Mg2Zn4S3Se3 (P3m1), Al substituting for Zn (site 2 of 4), 1 in 12 | PET-OMat-S (machine-learned potential) | substitutional energy 0.32 eV
(10-10) cinnabar mercury telluride surface, t_film = 15.1 Å | GGA-PBE | theoretical lowest direct band-gap energy E_dir 0.875 eV [measured: bulk HgTe (F-43m): band gap = 0 eV (a semimetal, at an unstated temperature)]
(100) PtNiAl₂ surface (I4/mmm), t_film = 10.4 Å | r2SCAN meta-GGA | average nearest-neighbor distance ⟨d_NN⟩ 2.489 Å | separation of the film's two opposite outermost atomic planes 8.482 Å | separation of the closest pair of atoms 2.400 Å
Pb₆S₅Se (P-3m1) | HSE06@PBE | theoretical E_g 0.62 eV